Calculated properties

* indium antimonide (InSb) (Immm), (100) biaxial strain, ε = -0.5%: PBEsol atomic volume 26 A^3/atom; vs observed: unstrained InSb (F-43m): volume 33.98 Å³/atom (diffraction)
* Sr3AsSb (Pm-3m), under 1 GPa: PBEsol+D3(BJ) (remark: doubtful: the gap is so narrow that the bands may be inverted) hole effective mass m_h* harmonically averaged over directions 0.073 m_e